formula & symmetry & system & method & remark & result & expt. \\
\hline
tetragonal Mg$_{7}$V & #139 & +1.2% biaxial strain parallel to (110) & LAK & - & mean density of states in a window of roughly ±0.4 eV centred on E$_{F}$ 0.443 states/eV per atom; highest spin moment of any atom 2.783 Bohr magnetons & - \\
rhombohedral LuO$_{6}$Sc$_{3}$ & #146 & - & MACE-MPA-0 (machine-learned potential) & - & modulus of rigidity (Hill average) 82.17 GPa; aggregate Young's modulus Y (VRH) 211.2 GPa; elastic constant C$_{11}$ 296.6 GPa; elastic constant C$_{12}$ 135.9 GPa; elastic constant C$_{13}$ 97.69 GPa; elastic constant C$_{33}$ 235.6 GPa & - \\
rock-salt lead monotelluride & - & -1% biaxial strain parallel to (001) & PET-OMat-S (machine-learned potential) & - & mean atomic volume 34.9 Å^3/atom & unstrained PbTe (Fm-3m): volume = 33.61 Å³/atom (298 K, diffraction) \\
cubic AgAuGa$_{2}$ & #225 & - & MS2 & - & mean density of states in a window of roughly ±0.2 eV centred on E$_{F}$ 0.365 states/eV per atom; average v$_{F}$ 11.60 10⁵ m/s & - \\
rhombohedral ordered GaP$_{0.6}$As$_{0.4}$ & #160 & uniaxial [0001] strain of +1%, laterally clamped & GGA-PBEsol & - & strain energy per atom 0.920 meV per atom; uniaxial tensile stress (negative in compression) 1.589 GPa & - \\
monoclinic GeO$_{7}$Sc$_{2}$Si & #8 & at the lattice parameters of Y$_{2}$GeSiO$_{7}$ & GGA-PBEsol & without LO-TO splitting & highest phonon wavenumber at q = 0 (without LO–TO splitting) 975 cm⁻¹ & - \\
beta-trisilicon tetranitride & - & -0.75% biaxial strain parallel to (10-10) & GFN1-xTB (tight binding) & - & orientationally averaged effective hole mass (harmonic average) 1.708 m_e; strain energy per atom 1.388 meV per atom; mean in-plane stress σ$_{∥}$ (positive = tensile) -2.640 GPa & - \\
spinel cadmium aluminum oxide & - & - & GGA-PBE & - & modulus of rigidity (Hill average) 68.22 GPa; aggregate Young's modulus Y (VRH) 181.0 GPa; elastic constant C$_{11}$ 225.5 GPa; elastic constant C$_{12}$ 148.2 GPa; elastic constant C$_{44}$ 99.77 GPa & - \\
Ni & Fm-3m & +0.8% uniaxial strain along [001] & GGA-PBEsol & - & mean density of states in a window of roughly ±0.2 eV centred on E$_{F}$ 1.652 states/eV per atom; average v$_{F}$ 2.846 10⁵ m/s; spin polarization near the Fermi level -79.56 %; highest spin moment of any atom 0.629 Bohr magnetons; strain energy per atom 0.343 meV per atom; uniaxial tensile stress (negative in compression) 1.443 GPa & unstrained Ni (Fm-3m): ordered moment = 0.62 μB (for Ni, neutron scattering) \\
β-gallium monoselenide & - & +1.12% shear deformation between [1-100] and [0001] & PBE+D3(BJ) & - & lowest Γ-point phonon frequency excluding acoustic modes (imaginary reported as negative) 19.60 cm⁻¹ & - \\
monoclinic ordered Zr$_{0.5}$Ti$_{0.5}$O$_{2}$ & #12 & - & rigid-ion Morse (force field) & without LO-TO splitting & highest phonon wavenumber at q = 0 (without LO–TO splitting) 987 cm⁻¹ & Zr0.5Ti0.5O2 (zirconium titanate, Zr/Ti disordered, Pbcn): highest zone-centre phonon = 790 cm⁻¹ (powder, Raman spectroscopy) \\
tetragonal neodymium copper oxide & #139 & -1.5% biaxial strain parallel to (001) & GGA-PBEsol & - & out-of-plane strain normal to (001) 0.961 % & - \\